{"formula": "trigonal C2Si2SnTi", "sg": "P3m1, #156", "case": "at 8 gigapascals", "xc": "rSCAN", "net magnetization [μ_B/atom]": 0.07}
{"formula": "orthorhombic Co7Ru", "sg": "Amm2, #38", "case": "+1% uniaxial deformation along [010]", "xc": "GGA-PBE", "net magnetization [μ_B/atom]": 1.40}
{"formula": "orthorhombic MgNi11O16", "sg": "C222, #21", "xc": "r²SCAN", "net magnetization [μ_B/atom]": 0.50}
{"formula": "MnVO3", "sg": "R3c", "xc": "GGA-PBEsol", "remark": "doubtful: two programs disagree under PBEsol", "net magnetization [μ_B/atom]": 1.20}
{"formula": "monoclinic Co3LiO6", "sg": "C2/m, #12", "xc": "GGA-PBEsol", "net magnetization [μ_B/atom]": 0.20}
{"formula": "SrCaRu2O6", "sg": "I-42m", "case": "+3% uniaxial strain along [100], other dimensions held", "xc": "GGA-PBE", "net magnetization [μ_B/atom]": 0.39}
{"formula": "VS2", "case": "sheet", "xc": "HSE06", "net magnetization [μ_B/atom]": 0.33}
{"formula": "Cd2MoSiO6", "sg": "Fm-3m", "xc": "GGA-PBE", "net magnetization [μ_B/atom]": 0.16}
{"formula": "cubic trimanganese silicide", "sg": "Fm-3m, #225", "xc": "revPBE", "remark": "doubtful", "net magnetization [μ_B/atom]": 0.26}
{"formula": "6H-perovskite Ba3CoO9Sb2", "xc": "r²SCAN", "net magnetization [μ_B/atom]": 0.20, "experiment": "saturation moment per atom 0.1293 μB (single crystal, in a saturating field, along c, 1.3 K, pulsed-field magnetization above the 32.8 T saturation field)"}
{"formula": "orthorhombic CoMnNi2", "sg": "Pmmm, #47", "xc": "GGA-PBE", "remark": "not the ground state", "net magnetization [μ_B/atom]": 1.55}
{"formula": "tetragonal europium(II) titanate", "case": "under biaxial strain of +2.4% in the (001) plane", "xc": "LDA", "net magnetization [μ_B/atom]": 1.36, "experiment": "unstrained EuTiO3 (perovskite, slightly tetragonal at low temperature, I4/mcm): saturation moment per atom 1.346 μB (powder, SQUID magnetometry)"}
{"formula": "trigonal Fe5Pt", "sg": "P-3m1, #164", "xc": "GGA-PBE", "net magnetization [μ_B/atom]": 2.24}
{"formula": "tetragonal LaO6RbRu2", "sg": "P4/mmm, #123", "case": "cell parameters taken from KLaRu2O6", "xc": "GGA-PBE", "net magnetization [μ_B/atom]": 0.09}
{"formula": "cubic lanthanum iron oxide", "xc": "PBE+U", "net magnetization [μ_B/atom]": 1.00, "experiment": "LaFeO3 (orthorhombic perovskite, Pnma): saturation moment per atom 0.0088 μB (single crystal, in a saturating field, weak ferromagnetic moment of canted antiferromagnet, bulk)"}
{"formula": "tetragonal Ca2FeMoSi2", "sg": "P-4m2, #115", "case": "at 1.5 gigapascals", "xc": "optB88-vdW", "net magnetization [μ_B/atom]": 0.36}
{"formula": "Nb3V2Ni13", "sg": "Cmmm", "xc": "GGA-PBE", "net magnetization [μ_B/atom]": 0.00}
{"formula": "monoclinic Co3Pd", "sg": "C2/m, #12", "case": "FM ordering", "xc": "LDA (VWN)", "net magnetization [μ_B/atom]": 1.33}
{"formula": "tetragonal Fe5Pd4Pt", "sg": "P4/mmm, #123", "xc": "WC", "net magnetization [μ_B/atom]": 1.64}
{"formula": "monoclinic Ni2O4Rb3", "sg": "Cc, #9", "xc": "r²SCAN", "net magnetization [μ_B/atom]": 0.00}
{"formula": "tetragonal Ca2MnO6Ti", "sg": "P4/mmm, #123", "xc": "r²SCAN", "remark": "not the ground state", "net magnetization [μ_B/atom]": 0.30}
{"formula": "trigonal MoReSe3Te", "sg": "P3m1, #156", "case": "at 6 gigapascals", "xc": "LDA", "net magnetization [μ_B/atom]": 0.00}
{"formula": "orthorhombic O4RuTi", "sg": "Pmn2_1, #31", "case": "-0.75% uniaxial deformation along [001]", "xc": "GGA-PBE", "net magnetization [μ_B/atom]": 0.03}
{"formula": "orthorhombic CoFe2Rh", "sg": "Cmmm, #65", "case": "under biaxial strain of +1% in the (100) plane", "xc": "GGA-PBEsol", "net magnetization [μ_B/atom]": 2.09}
{"formula": "Cl6MnTi", "case": "atomically thin sheet, in-plane strain: +1.2%, biaxial", "xc": "PBE+D2", "net magnetization [μ_B/atom]": 0.62}
{"formula": "tetragonal Co3Fe4Ni", "sg": "P4/mmm, #123", "xc": "LAK", "net magnetization [μ_B/atom]": 2.31}
{"formula": "MoReS2Se2", "sg": "P-6m2", "xc": "r²SCAN", "net magnetization [μ_B/atom]": 0.11}
{"formula": "trigonal titanium(II) chloride", "sg": "P-3m1, #164", "xc": "PBE+D3(BJ)", "remark": "doubtful", "net magnetization [μ_B/atom]": 0.06}
{"formula": "orthorhombic Bi3GdSr", "sg": "Pnna, #52", "xc": "PBE+U", "net magnetization [μ_B/atom]": 0.00}
{"formula": "MnP-type iron(III) phosphide", "sg": "Pnma, #62", "case": "under biaxial strain of -2% in the (001) plane", "xc": "GGA-PBEsol", "remark": "not the ground state", "net magnetization [μ_B/atom]": 0.16}
{"formula": "hexagonal Co3Nb2Ru", "sg": "P6_3/mmc, #194", "xc": "WC", "net magnetization [μ_B/atom]": 0.25}
{"formula": "wüstite (iron monoxide)", "xc": "GGA-PBE", "net magnetization [μ_B/atom]": 2.00}